Computed values

scheelite-type BaMoO4 [I41/a], interstitial Co by the study of a defect (r²SCAN, against HSE06's band edges) -> E_form (mid-gap Fermi level, growth conditions favoring the defect) 1.14 eV, energy to form the interstitial from its elemental reservoir at a mid-gap Fermi level 1.14 eV
Cd5Se4S [P3m1] by the study of doping limits (r²SCAN+rVV10, against HSE06's band edges) -> n-type doping limit below the conduction band minimum -0.79 eV, EF − EV at the p-type doping limit -0.23 eV, lesser of the p-type doping limit above EV and the n-type doping limit below EC -0.79 eV
Ge3TeSe2 [No. 164] by GGA-PBEsol -> ΔHf -0.2 eV atom⁻¹
MgNb4O10 [No. 1] by HSE -> calculated min. direct gap 1.32 eV, calculated electronic band gap Eg with SOC included 1.25 eV
TiVB4 [No. 71] by r²SCAN -> incompressibility 277 GPa
Mg2Rh3In (131) [No. 65] by r²SCAN -> specific surface energy 1.7 J m⁻²
ZnAl2GeN4 [I-42m], (103) surface by r²SCAN+rVV10 -> specific surface energy 2.9 J m⁻²
Nb3Al2 (310) [No. 127] by r²SCAN -> WF 4.2 eV
CdInPS [Pmn21], (010) surface by r²SCAN+rVV10 -> ionization energy (IE) calculated with a semilocal XC functional 5.51 eV, electron affinity (semilocal DFT) 4.38 eV
Mg2V2O7 [C2/m], (110) surface by r²SCAN -> adsorption energy of H2O calculated with the r²SCAN functional -1.00 eV, adsorption energy of NH3 calculated with the r²SCAN functional -1.06 eV, r2SCAN adsorption energy difference (H2O minus NH3) 0.060 eV
SrZn4O5 [No. 186] by DD-RSH-CAM with spin-orbit coupling -> calculated band gap 3.7 eV
Sr3Lu4O9 [No. 148] by r²SCAN+rVV10 -> cell volume per atom 15 Å³/atom
TaNb2C2 [R-3m] by r²SCAN -> G 148 GPa, E 373 GPa
U3TiSn5 [No. 193] by r²SCAN (remark: the magnetic order is undecided) -> total magnetic moment per atom 0.2 μB per atom
SnWO4 [Pnna] by r²SCAN+rVV10 -> total magnetic moment per atom 0.0 μB per atom
CdZn4Te4S [Imm2], interstitial Li by r²SCAN -> ΔV_rel(Li_i) 19.4 Å³, net spin moment change of the simulation cell after inserting one lithium atom 0.00 μ_B
La16CdNi7Ir8O48 [P-1], pH: 7 by a Pourbaix diagram (r²SCAN+U, with tabulated energies of ions and oxides) -> energy above the Pourbaix hull at pH = 7 and E = 1.23 V 0.21 eV atom⁻¹, fraction of non-O, non-H atoms dissolved or released as gas at pH 7 and 1.23 V 75 %, volume of oxygen-bearing solid decomposition products relative to the original volume at 1.23 V and pH 7 0.3
Pd4B [C2/c], (100) surface by RPBE -> specific surface energy 1.1 J m⁻²
Ti3Al [No. 194], non-spin-polarized by r²SCAN -> crystal density 4.28 g/cm3, cohesive energy Ec 4.71 eV atom⁻¹, density of states at the Fermi energy 0.527 per eV per atom; vs lab value: Ti3Al (P63/mmc): density 4.2 g/cm³
α-Ti3SiC2 by r²SCAN -> degree of elongation of the equilibrium particle shape 1.37, flatness of the equilibrium crystal shape 1, area fraction of the dominant facet family in the Wulff shape 46 %, Wulff-averaged surface energy 2.38 J m⁻², E_form (5 nm NP) -0.697 eV atom⁻¹, equilibrium morphology sphericity 0.93
ErMn2O5 [No. 55] by r²SCAN (remark: 4f levels left out) -> calculated band gap 1.4 eV
Zn8Ge4Si4SbP15 (1-31) [No. 1] by r²SCAN -> specific surface energy 0.9 J m⁻²
InO [No. 139] by r²SCAN, harmonic -> r2SCAN frequency of the lowest optical mode at Γ (negative values denote imaginary frequencies) 136 cm^-1, r2SCAN wavenumber of the highest optical mode at Γ excluding the non-analytical term 529 cm^-1, lowest wavenumber of the cell-doubling phonons calculated with r2SCAN (negative if imaginary) 46 cm^-1, r²SCAN minimum phonon frequency (negative if imaginary, otherwise set to 0) 0 cm^-1, maximum phonon frequency (r2SCAN) 590 cm^-1, mean vibrational frequency from the r²SCAN functional 281 cm^-1
Cd2Ge2AsP3 [C2] by HSE06 with spin-orbit coupling where it matters, averaged at 300 K, over all directions -> average hole effective mass (HSE06) 0.31 m_e
CsCu2Se3 [No. 12] by r²SCAN+rVV10 -> ΔHf -0.4 eV atom⁻¹
1T-NbSe2 [P-3m1] by r²SCAN+rVV10 -> incompressibility 44 GPa; vs lab value: NbSe2 (P63/mmc): bulk modulus 41 GPa
La2N2S [No. 15] by r²SCAN -> cell volume per atom 19 Å³/atom
SrHCl [P4/nmm] by r²SCAN -> ΔHf -1.8 eV atom⁻¹
DyMn2O6 [No. 162] by r²SCAN -> cell volume per atom 11 Å³/atom
Cu2GeTe2S [Cc] by r²SCAN+rVV10 -> ΔHf -0.1 eV atom⁻¹
Ta2V3C4 [C2/m], (001) surface by r²SCAN -> specific surface energy 2.5 J m⁻²
ScPt2Si (112) [No. 63] by r²SCAN+rVV10 -> specific surface energy 1.9 J m⁻²